Computed values

When TiTa4NbC6 [Cm] (ε_[010] = -3%, uniaxial) is calculated with GGA-PBE, the largest C–ligand distance in the first coordination shell is 2.277 angstrom and the mean lateral strain ε_lat is 0.721 %.

We ran GGA-PBEsol on Ge2SeS [P4/mmm] and found that its C44 is 32.99 GPa, its Poisson's ratio (Voigt–Reuss–Hill average) is 0.204, its polycrystalline longitudinal sound velocity is 5.123 km/s, its transverse acoustic velocity vT in polycrystalline form is 3.125 km/s and its Debye characteristic temperature from elastic data is 376.6 K.

We ran GGA-PBEsol on NbZrV2Si4 [Pmm2] (at a pressure of 12 GPa) and found that its average volume per atom is 13.9 Å^3/atom.

We ran GGA-PBE on Sn2PbSi5 [Cm] (remark: without LO-TO splitting) and found that its highest Γ-point phonon frequency is 402 cm-1.

We ran r²SCAN on SrAl2B2O7 [R32] (remark: doubtful) and found that its mh* (harmonic average over directions) is 4.684 m0.

When In4Al2AsSb5 [P3m1] is calculated with SevenNet-0 (machine-learned potential), the lowest Γ-point phonon frequency excluding acoustic modes (imaginary reported as negative) is 21.56 cm-1.

When Pb5S2SeTe2 [R3m] is calculated with GGA-PBEsol, the electron band mass is 0.66 m0.

When sidorenkite (Na3MnCPO7) (uniaxial [001] strain of +2%, laterally clamped) is calculated with GGA-PBEsol, the maximum spin magnetic moment on a single atom is 4.478 μB, the strain energy per atom is 1.627 meV/atom and the axial stress under uniaxial loading (tensile positive) is 2.550 GPa.

When TaNbP2 [Imm2] (ordered, space group Imm2, 17% unlike pairs) is calculated with GGA-PBEsol, the formation energy is -1.06 eV atom⁻¹.

We ran LDA on MnCl2 [C2/m] (-3.6% isotropic strain within the (001) plane) and found that its net spin moment is 0.00 μ_B/atom.

When rock-salt ZrN [Fm-3m] (-2.4% uniaxial strain along [001]) is calculated with rSCAN, the average volume per atom is 11.8 Å^3/atom. In experiments on unstrained ZrN (Fm-3m), the volume is 11.99 Å³/atom (diffraction).

When hexagonal BN (ε_[11-20] = -0.8%, uniaxial) is calculated with SCAN, the electron band mass is 0.53 m0.

When W3VGeSi7 [I4mm] is calculated with LDA, the density of states N(E) averaged over approximately EF ± 0.4 eV is 0.262 states/eV per atom.

When Lu4TiO4Se4 [C2/m] is calculated with MACE-MPA-0 (machine-learned potential), the lowest Γ-point phonon frequency excluding acoustic modes (imaginary reported as negative) is 59.17 cm-1.

When GaAlPSb [Pmm2] is calculated with PW91, the compression modulus is 62 GPa.

We ran GGA-PBE on GeZn3O4 [P3m1] and found that its mh* (harmonic average over directions) is 2.220 m0.

We ran HSE on Cd4Se3Te [P3m1] (-1.2% isotropic strain within the (0001) plane) and found that its calculated band-gap energy is 0.86 eV.

We ran GGA-PBEsol on Hg2Zn2As2BrCl [P3m1] and found that its formation energy is -0.27 eV atom⁻¹.

We ran r²SCAN on Ti3CrCN3 [Cm] (ε_[001] = -1%, uniaxial) and found that its largest Ti–ligand distance in the first coordination shell is 2.171 angstrom and its mean lateral strain ε_lat is 0.221 %.

When Li3N [P6/mmm] (-1.5% biaxial strain in the (10-10) plane) is calculated with GGA-PBEsol, the lowest Γ-point phonon frequency excluding acoustic modes (imaginary reported as negative) is -100.8 cm-1 and the mean electronic dielectric constant ε∞ is 5.968.

We ran GGA-PBEsol on SiSn [P63mc] (at 2 GPa) and found that its average volume per atom is 26.1 Å^3/atom.

We ran PET-OMat-S (machine-learned potential) on CuCo2MnGe2 [P-3m1] (applied [1-100]–[0001] shear of +6.75%) and found that its strain energy per atom is 5.237 meV/atom and its τ is 2.039 GPa.

When beta-FeB [Pnma] is calculated with GGA-PBE, the average volume per atom is 8.0 Å^3/atom. Measurements on it find a volume of 8.23 Å³/atom (300 K, diffraction).

When KNa4AuSb2 [R-3m] is calculated with SevenNet-0+D3(BJ) (machine-learned potential), the lowest Γ-point phonon frequency excluding acoustic modes (imaginary reported as negative) is 29.03 cm-1.

When WSSe [R3m] (at a pressure of 2 GPa) is calculated with vdW-DF-cx, the calculated lowest direct bandgap is 1.857 eV. Measurements on WSSe (alloy, P63/mmc) find an optical gap of 1.77 eV (1 layer, micro-photoluminescence peak).

We ran HSE on LiLaTi2O6 [Pmm2] and found that its calculated band-gap energy is 3.58 eV.

When 6H-SiC [P63mc] (uniaxial [11-20] strain of +1%, laterally clamped) is calculated with GLLB-SC, the mh* (harmonic average over directions) is 0.647 m0. In the lab, unstrained SiC (6H, P63mc) shows a hole mass of 1 m_e (single overall value).

When NbAs [I41md] (lattice fixed to that of NbP) is calculated with GGA-PBE, the lowest Γ-point phonon frequency excluding acoustic modes (imaginary reported as negative) is 160.2 cm-1.

We ran RPBE+D3 on AlSb [F-43m] and found that its calculated band-gap energy is 1.33 eV. When it is measured, the band gap is 1.6 eV (300 K).

We ran PET-OMat-S (machine-learned potential) on CuPt-ordered GaAlAs2 (ε_[1-100] = +1.5%, uniaxial) and found that its strain energy per atom is 1.729 meV/atom and its axial stress under uniaxial loading (tensile positive) is 1.550 GPa.

We ran GGA-PBEsol on Pb4Sn2Ta2O13 [Imm2] and found that its ρ_calc is 9.099 g/cm3, its avg. NN distance rNN is 2.066 angstrom, its unit-cell edge length a is 7.456 angstrom, its unit-cell parameter b is 7.514 angstrom, its c is 10.66 angstrom and its average distance from the Ta site to its 6 nearest neighbors is 1.979 angstrom.

When LuAg2 [I4/mmm] is calculated with SevenNet-0 (machine-learned potential), the average volume per atom is 20.7 Å^3/atom.